Calculated properties

GaAlIn2Sb4 (P-42m) | rSCAN (remark: doubtful: it includes the strain energy of another functional's geometry) | excess enthalpy over a mechanical mixture of P-4m2 InAlSb2 and P-4m2 InGaSb2 1.071 meV/atom
SnSi7 (P-43m) | DFT (PBEsol) | highest Γ-point phonon frequency of the simulation cell 475.2 cm-1 | mixing energy relative to Si and Sn in the Fd-3m structure 78.69 meV/atom
monoclinic cobalt monogermanide(100), thickness t = 17.1 Å | DFT (PBEsol) | work function 4.57 eV
Pb3SnO4 (I4mm), 2D slab, 2-layer stack | r2SCAN+rVV10 (remark: doubtful) | ionisation energy 5.04 eV
NbTaTe4 (P-6m2), neutral V_Te (next to 3 Nb), 24-atom supercell | DFT-LDA (remark: doubtful) | D(E) averaged from about 0.4 eV below to about 0.4 eV above EF 0.608 states/eV per atom
Ti4Si3Ge (Fmmm), Al substituting for Ge, 1 in 4 | DFT (PBEsol) | substitutional energy 0.09 eV
Sn2Zr2Sr3BaO12 (I4mm) | r2SCAN meta-GGA | volume per atom 14.0 Å^3/atom
Sb2SeSTe (P2/m) | DFT-LDA | theoretical Eg 0.30 eV
β-lanthanum metal(001), thickness t = 12.8 Å | DFT (PBEsol) | theoretical Eg 0.00 eV; vs observed: bulk La (Fm-3m): band gap 0 eV (a metal, no gap)
ZrHfS4, 2D slab | DFT (PBEsol) | formation enthalpy -1.59 eV/atom
Pd2IrNiSi8 (P2/m) | r2SCAN meta-GGA | mean interatomic distance between palladium and its 8 nearest neighbouring atoms 2.478 Å
NiPd2RuGe2(001) (P-4m2), thickness t = 12.8 Å | DFT (PBEsol) | work function 4.78 eV
PdNiGe2 (Pmn21), (100) surface, 7.0 Å film | DFT (PBEsol) | mean distance to the closest neighbouring atom 2.366 Å | separation of the film's two opposite outermost atomic planes 5.250 Å | shortest nearest-neighbor distance 2.290 Å
GeSi2N4 (P21/m), (010) surface, 5.9 Å film | DFT (PBE) | CBM depth below vacuum 4.67 eV
Ni3Ru(100) (Pmmn), thickness t = 8.2 Å | DFT-LDA | theoretical Eg 0.00 eV
NiAs-type SnAu(10-10), thickness t = 15.3 Å | r2SCAN meta-GGA | work function 4.31 eV
AlGaInSb3(100) (Imm2), thickness t = 6.7 Å | HSE06 hybrid DFT | ionisation energy 4.96 eV
WTa4C5 (I4/m) | DFT (PBE) | theoretical Eg 0.00 eV
SnSi5N8 (Pm) | DFT (PBEsol) | formation enthalpy -0.93 eV/atom
natroxalate (NaCO2), (001) slab, thickness t = 15.6 Å | SevenNet-0+D3(BJ) (machine-learned potential) | γ_surf 1.51 J/m2
Mg2GeSiN4 (Pc), neutral Mg_Ge, 32-atom supercell | DFT (PBE) | M_tot per cell 2 μB | largest single-site spin moment (m_max) 0.248 μB
Rh2LiAs(110) (Fm-3m), thickness t = 4.1 Å | SevenNet-0 (machine-learned potential) | γ_surf 1.15 J/m2
orthorhombic chromium orthovanadate(110), thickness t = 4.6 Å | DFT (PBE) | theoretical Eg 0.52 eV; vs observed: bulk CrVO4 (orthorhombic CrVO4-type (phase III), Cmcm): band gap 2.62 eV (powder, 300 K, optical absorption)
half-Heusler NiHfSi | PET-OMat-S (machine-learned potential) | lowest ω_opt(Γ) (< 0 if imaginary) 241.6 cm-1
delafossite CoPtO2(11-20), thickness t = 8.4 Å | DFT-LDA (remark: doubtful: it includes the strain energy of another functional's geometry) | γ_surf 2.27 J/m2
Al2LiNaO4 (C2/m) | DFT (PBEsol) (remark: without LO-TO splitting) | highest-frequency Γ mode without LO–TO splitting 687 cm-1
C15b Cu5Zr, neutral V_Cu (16-fold site), 24-atom supercell | DFT (PBEsol) | mean outward relaxation of the nearest neighbours around the defect 0.004 Å | largest atomic shift in the host crystal 0.026 Å
Hf3Se5S (P31m), sheet, 2 layers | DFT-LDA | ionisation energy 5.85 eV
AlInN2(11-20) (P3m1), thickness t = 10.0 Å | HSE06@PBE | theoretical Eg 1.96 eV; vs observed: Al0.5In0.5N (alloy, wurtzite, P63mc): optical gap 2.56 eV (film, sputtered on sapphire, degenerate n-type 10^20-10^21 cm-3, Burstein-Moss shifted)
WSeTe (Pm), 2D slab, 2-layer stack | DFT-LDA | ionisation energy 5.12 eV
AlWN2 (P3m1) | DFT (PBE) | D(E) averaged from about 0.2 eV below to about 0.2 eV above EF 0.680 states/eV per atom | mean Fermi speed 2.386 10⁵ m/s
AlIn2As2Sb(010) (Imm2), thickness t = 6.5 Å | HSE06 hybrid DFT | theoretical minimum direct energy gap 1.206 eV